Compound  Symmetry  Case  experiment  Method  Remark  Result
ordered Al₀.₂₅Ga₀.₇₅Te₀.₂₅Se₀.₂₅S₀.₅  P1, No. 1  -  -  DFT (LDA)  -  volume 25 Å³/atom
Al₃AsSb₂  Imm2, No. 44  (010) slab, film thickness 12.7 Å  -  rSCAN  doubtful: it includes the strain energy of another functional's geometry  surface energy 0.6 J/m2
W2MoReS8  Pmm2  Ta substituting for W (site 1 of 2), 1 in 4  -  PBE+D3(BJ)  -  lattice constant a 3.161 Å; lattice constant b 12.10 Å; lattice constant c 5.444 Å; mean distance from the doped site to its 6 nearest neighbours 2.438 Å; change in volume per atom 0.884 %
ZrCo₆Ge₆  P6/mmm, No. 191  -  volume 13.32 Å³/atom (diffraction)  DFT (LDA)  -  volume 12 Å³/atom